Compound & Symmetry & System & Method & Remark & Result & experimental value \\
\hline
MnTe (manganese telluride) & - & slab cut parallel to the (110) plane, ~10 Å thick, outermost Mn replaced by Sn & GGA-PBEsol & - & mean distance to the nearest neighbour 2.770 Å; height between the outermost atoms 9.518 Å; distance from a replaced site to the nearest atom of the rest of the film 2.974 Å & - \\
3R-NbSe2 & R3m & sheet, 3 layers & PBE+D3(BJ) & - & work function 5.5 eV & NbSe2 (P63/mmc): work function = 5.9 eV \\
graphite (carbon) & No. 194 & 2D sheet, 1 layer thick & DFT-LDA & doubtful: differences from other cells or methods may come from unequal k-meshes, smearings or other settings; without LO-TO splitting & highest zone-center phonon frequency 1609 cm-1 & - \\
ZnCdSeTe & No. 8 & neutral Zn-on-Cd antisite defect (Zn$_{Cd}$), (11$\bar{2}$0) biaxial strain ε = +2.25% (indexed on the ordered crystal's axes), 32 atoms per cell, elemental reference states & PET-OMat-S (machine-learned potential) & - & formation energy 0.1 eV & - \\